Calculated properties

Q: What does rVV10 give for C10H6Cl2AgI4N2 [P-1, triclinic] (using the C10H6Cl2CuI4N2 cell parameters)?
A: The D(E) averaged from about 0.4 eV below to about 0.4 eV above E_F is 0.124 states/eV per atom.

Q: What does LDA give for AgPbSeF [P4/nmm]?
A: The calculated minimum vertical band gap is 1.387 eV.

Task: estimate the PBEsol+SOC result for Al3PtTi2 [P63/mmc, hexagonal] (+2% biaxial strain parallel to (0001)).
Answer: D(E) averaged from about 0.4 eV below to about 0.4 eV above E_F 0.945 states/eV per atom, largest local magnetic moment (spin contribution) 0.296 μB and largest single-atom μ_orb (magnitude) 0.007 μB

Task: estimate the GW (G₀W₀@HSE06) result for ordered Ba0.5Ca0.5AgAs [P-3m1, trigonal] (+0.75% uniaxial deformation along [11-20]).
Answer: calculated minimum vertical band gap 0.461 eV

Q: What does PBEsol give for Mg2N4TaZr [P2/m, monoclinic]?
A: The D(E) averaged from about 0.4 eV below to about 0.4 eV above E_F is 0.203 states/eV per atom.

Task: estimate the PBEsol result for AlAs3Ga5N3 [P3m1, trigonal] (+1.2% biaxial strain parallel to (0001)).
Answer: D(E) averaged from about 0.4 eV below to about 0.4 eV above E_F 0.122 states/eV per atom, E_strain 2.691 meV atom⁻¹ and mean in-plane normal stress in the tension-positive convention 2.235 GPa

Q: What does SevenNet-0 (machine-learned potential) give for Rb2UO4 (rubidium uranate) [I4/mmm, tetragonal]?
A: The formation energy from the elements is -2.70 eV/atom.
When it is measured, the formation enthalpy is -1922.7 kJ/mol (298.15 K, solution calorimetry).

Task: estimate the LC-ωPBE result for C4H20B4Cl2P2O6 [P-1, triclinic].
Answer: calculated bandgap energy 10.99 eV

Q: What does AM05 give for Co3Cu2Pt [Amm2, orthorhombic]?
A: The D(E) averaged from about 0.2 eV below to about 0.2 eV above E_F is 1.086 states/eV per atom, the spin polarisation near the Fermi level is -67.29 % and the largest local magnetic moment (spin contribution) is 1.703 μB.

Q: What does r2SCAN+D3(BJ) give for C10H6O6 [C2/c, monoclinic] (1.5 GPa)?
A: The m_e* is 2.63 m_e.

Q: What does LDA give for C20H19NO4 [P-1, triclinic] (-1.2% biaxial strain parallel to (010)) (remark: doubtful)?
A: The directionally averaged hole effective mass (harmonic mean) is 4.106 m_e.

Q: What does r2SCAN give for Ba2OHI [P-1] (P-1 order with 43% unlike pairs)?
A: The formation energy from the elements is -2.07 eV/atom.

Task: estimate the PBEsol result for FeGaPt2 [I4/mmm, tetragonal] (-1% uniaxial deformation along [001]).
Answer: unit-cell parameter a 3.914 Å, lattice parameter c 7.253 Å, mass density 15.41 g/cm^3, average nearest-neighbor distance ⟨d_NN⟩ 2.668 Å, smallest first-neighbour distance of platinum 2.668 Å and maximum first-shell Pt–neighbour separation r_max 2.768 Å

Task: estimate the PET-OMat-S (machine-learned potential) result for BiP3Pu4 [Pm-3m, cubic].
Answer: cell volume per atom 25.5 Å³/atom

Q: What does revTPSS give for La2Co4GeSb3 [P-4m2] (remark: doubtful: it includes the strain energy of another functional's geometry)?
A: The formation energy from the elements is -0.58 eV/atom.

Task: estimate the r2SCAN+D3(BJ) result for W3NbS6Te2 [Imm2].
Answer: cell volume per atom 20.2 Å³/atom

Q: What does HSE06+D3 give for C4Cl3CoO4Si [R3, rhombohedral]?
A: The calculated bandgap energy is 5.43 eV.

Q: What does GW (G₀W₀@r2SCAN) give for anti-K2NiF4-type As2Ca4O?
A: The calculated minimum vertical band gap is 2.797 eV.

Q: What does PET-OMAD-S (machine-learned potential) give for chalcopyrite CdSiAs2 [I-42d] (+1% uniaxial strain along [001])?
A: The cell volume per atom is 23.8 Å³/atom.

Task: estimate the HSE06 result for SeTe3Ti [Ama2, orthorhombic] (remark: without LO-TO splitting).
Answer: highest optical phonon frequency at Γ 284 1/cm

Task: estimate the r2SCAN+rVV10 result for MnSbS2Br [C2/m] (-3% biaxial strain in the (001) plane, other dimensions held).
Answer: magnetization M 1.00 μ_B/atom

Task: estimate the r2SCAN result for Co2Ga4IrPd [C2/m, monoclinic] (R-3m configuration).
Answer: magnetization M 0.29 μ_B/atom

Q: What does PBEsol+D3 give for C25H23NS [C2]?
A: The calculated bandgap energy is 1.91 eV.

Q: What does vdW-DF2 give for gamma′-tetracobalt nitride (12 GPa)?
A: The magnetization M is 1.23 μ_B/atom.

Task: estimate the r2SCAN+rVV10 result for BaClNPb [Pmm2, orthorhombic].
Answer: formation energy from the elements -0.78 eV/atom

Task: estimate the r2SCAN result for MnMoNb2Ta8 [I4/mmm, tetragonal].
Answer: D(E) averaged from about 0.4 eV below to about 0.4 eV above E_F 0.994 states/eV per atom

Q: What does SG4 give for Mo (molybdenum) [Im-3m, cubic]?
A: The cell volume per atom is 15.3 Å³/atom.
As measured, Mo (Im-3m) has a volume of 15.59 Å³/atom (diffraction).

Q: What does rMGGAC give for AlFe2 [P-3m1, trigonal]?
A: The D(E) averaged from about 0.2 eV below to about 0.2 eV above E_F is 0.359 states/eV per atom, the ⟨v_F⟩ is 6.056 10⁵ m/s, the spin polarisation near the Fermi level is -4.23 % and the largest local magnetic moment (spin contribution) is 2.631 μB.

Task: estimate the r2SCAN result for Au2CuIn2 [C2/m, monoclinic] (remark: doubtful: it relaxed to a cell whose proportions differ from the given one's by over 8%).
Answer: calculated bandgap energy 0.00 eV

Task: estimate the rVV10 result for HfS3SeV [Pm, monoclinic] (remark: without LO-TO splitting).
Answer: highest optical phonon frequency at Γ 328 1/cm

Q: What does r2SCAN give for β-Y2NCl3 [C2/m]?
A: The m_e* is 1.41 m_e.

Q: What does HSE06 give for As2Ni8P [C2/m, monoclinic] (-0.8% biaxial strain parallel to (001))?
A: The calculated bandgap energy is 0.00 eV.